Formula & Space group & Case & Functional & Remark & Volume [Å³ per atom] & expt. \\
\hline
TiGeO$_4$ & I-4m2 & - & PET-OMAD-S (machine-learned potential) & - & 11 & - \\
PbCu$_2$Ge$_3$As$_6$ & P1 & - & MACE-MPA-0 (machine-learned potential) & - & 24 & - \\
3R-molybdenum(IV) selenide & R3m & -2.4% uniaxial strain along [0001] & PET-MAD-S 1.6+D3(BJ) (machine-learned potential) & - & 20 & - \\
ordered Al$_{0.5}$Ga$_{0.5}$N & Pmn2$_1$ & - & SCAN+rVV10 & - & 11 & - \\
SrPdCuGe2 & I-4m2 & at 16 GPa & PET-OMAD-S (machine-learned potential) & - & 16 & - \\
NbHf$_3$C$_2$N$_2$ & P4mm & - & MACE-MPA-0 (machine-learned potential) & - & 12 & - \\
ordered Rb$_{0.5}$K$_{1.5}$NaAs & P3m1 & -3% uniaxial strain along [11-20] & N12-SX & - & 32 & - \\
chalcopyrite-type zinc tin diphosphide & - & +0.8% uniaxial strain along [001] & r²SCAN & - & 23 & - \\
ordered CuGa$_{0.5}$Al$_{0.5}$O$_2$ & P-3m1 & at 12 GPa & r²SCAN & - & 10 & - \\
CdPd5As & P4/mmm & - & HSEsol & - & 16 & - \\
CdPt$_2$La$_2$ & C2/m & - & r²SCAN & - & 24 & - \\
TlIn$_2$RbSe$_4$ & P-6m2 & -1% biaxial strain in the (10-10) plane & GGA-PBEsol & - & 27 & - \\
tantalum(V) oxide (Ta$_2$O$_5$) & C2/m & - & MS2 & doubtful: a label or description may not fit the structure that was computed & 18 & Ta2O5 (Pmmm): volume = 12.73 Å³/atom (diffraction) \\
Ga$_2$Ni$_3$Mn & P-3m1 & +0.75% biaxial strain in the (0001) plane & HSE & doubtful & 13 & - \\
AlCaSi & Cmcm & - & GGA-PBEsol & - & 20 & - \\
BAl$_2$P$_2$As & I-4m2 & - & r²SCAN & - & 18 & - \\
Rh$_2$Ta & Cmcm & -3.6% biaxial strain in the (010) plane & HISS & - & 14 & - \\
Ta$_2$Ca$_4$O$_9$ & P6$_3$/m & - & r²SCAN & - & 14 & - \\
cubic gallium(III) nitride & - & at 8 GPa & LDA & - & 11 & GaN (P63mc) at ambient pressure: volume = 11.52 Å³/atom (diffraction) \\
ordered In$_{0.6}$Al$_{0.4}$As & I-4m2 & - & HSE & - & 26 & - \\
indium(III) arsenide (InAs) & P4/nmm & - & HSE06+D3(BJ) & - & 22 & InAs (F-43m): volume = 27.79 Å³/atom (diffraction) \\
ordered Sn$_{0.5}$Ge$_{0.5}$Se$_{0.25}$S$_{0.5}$Te$_{0.25}$ & Pm & - & rVV10 & - & 27 & - \\
ordered In$_{0.25}$Al$_{0.75}$As & I-42m & - & PET-OMat-S (machine-learned potential) & - & 25 & - \\
Al$_6$GaSb$_7$ & I-4m2 & - & LDA & - & 29 & - \\